Computed values

Q: What does LDA give for WC-type NbN [P-6m2] (-0.5% uniaxial strain along [0001])?
A: The lowest zone-center optical phonon frequency (negative if imaginary) is 539.0 1/cm.

Q: What does PBE give for ordered PbHf0.5Ti0.5O3 [Amm2]?
A: The D_calc is 8.791 g/cc, the mean nearest-neighbor separation is 2.033 Å, the unit-cell edge length a is 8.006 Å and the b is 5.811 Å.

Task: estimate the r2SCAN+SOC result for TaNb3C4 [R-3m].
Answer: density of states within about 0.2 eV of the Fermi energy 0.353 states/eV per atom

Q: What does r2SCAN give for NaLaTi2O6 [Fm-3m] (at 12 GPa)?
A: The bulk elastic modulus is 250 GPa.

Q: What does LDA give for Be3ZnO4 [Pm]?
A: The heat of formation is -2.65 eV atom⁻¹.

Q: What does PET-OMat-S (machine-learned potential) give for Heusler Co2MnGa [Fm-3m]?
A: The average volume per atom is 11.5 Å^3/atom.

Q: What does revPBE+D3 give for RbLuSe2 [R-3m] (+6.75% shear strain between [11-20] and [1-100])?
A: The lowest zone-center optical phonon frequency (negative if imaginary) is 62.77 1/cm.

Task: estimate the PET-OMat-S (machine-learned potential) result for BaMgCd4Sb4 [P2/m] (remark: without LO-TO splitting).
Answer: highest phonon wavenumber at q = 0 (without LO–TO splitting) 147 1/cm

Task: estimate the PBE result for CaLa2Co2 [C2/c].
Answer: net spin moment 0.00 Bohr magnetons per atom

Q: What does PBEsol give for AlF3 [Pm-3m] (+2% biaxial strain in the (001) plane, other dimensions held) (remark: doubtful)?
A: The hole effective mass mh* harmonically averaged over directions is 2.345 m₀.

Q: What does r2SCAN give for Ag2SiO3 [Cmcm]?
A: The me* is 0.69 m₀.

Task: estimate the HSE06@PBE result for K2PbAs2 [Ibam].
Answer: computed band gap 1.00 eV

Task: estimate the rVV10 result for PbMnCl6 [Pmma].
Answer: heat of formation -0.95 eV atom⁻¹

Q: What does PET-OMat-S (machine-learned potential) give for V2S5 [P2/m] (at 1.5 GPa)?
A: The ΔH relative to I4/mmm is -141.6 meV atom⁻¹.

Q: What does PBE give for GaAl2P3 [Imm2]?
A: The lowest zone-center optical phonon frequency (negative if imaginary) is 114.5 1/cm.

Task: estimate the vdW-DF2 result for α-ZrNI [Pmmn].
Answer: average volume per atom 26.3 Å^3/atom

Task: estimate the optB88-vdW result for MoHfP2 [P-3m1].
Answer: density of states within about 0.2 eV of the Fermi energy 0.441 states/eV per atom

Q: What does SevenNet-0 (machine-learned potential) give for MnS [R-3m] (-1.2% biaxial strain in the (0001) plane)?
A: The average volume per atom is 16.6 Å^3/atom.
Experiment gives unstrained MnS (F-43m) a volume of 21.95 Å³/atom (diffraction).

Q: What does PBE give for tetragonal perovskite PbTiO3 (-0.5% biaxial strain in the (001) plane)?
A: The average volume per atom is 14.1 Å^3/atom.
Measurements on unstrained PbTiO3 (P4mm) find a volume of 12.63 Å³/atom (diffraction).

Q: What does PBEsol give for B3NP2 [Imm2] (+3% biaxial strain in the (100) plane)?
A: The average volume per atom is 10.0 Å^3/atom.

Q: What does PBEsol give for ordered Ta0.4Nb0.6N [C2/m]?
A: The density of states within about 0.2 eV of the Fermi energy is 0.398 states/eV per atom.

Task: estimate the WC result for CdZn2P2 [P-42m] (at 15 GPa).
Answer: average volume per atom 16.9 Å^3/atom

Q: What does PBEsol give for InAlPAs [Pmm2] (-0.75% biaxial strain in the (001) plane)?
A: The unit-cell edge length a is 4.037 Å, the b is 4.063 Å, the lattice parameter c is 5.818 Å, the D_calc is 4.310 g/cc, the mean nearest-neighbor separation is 2.445 Å and the shortest bond length from As to its first coordination sphere is 2.454 Å.

Task: estimate the LDA result for ZrTi2N3 [Immm] (-0.5% biaxial strain in the (001) plane).
Answer: computed band gap 0.00 eV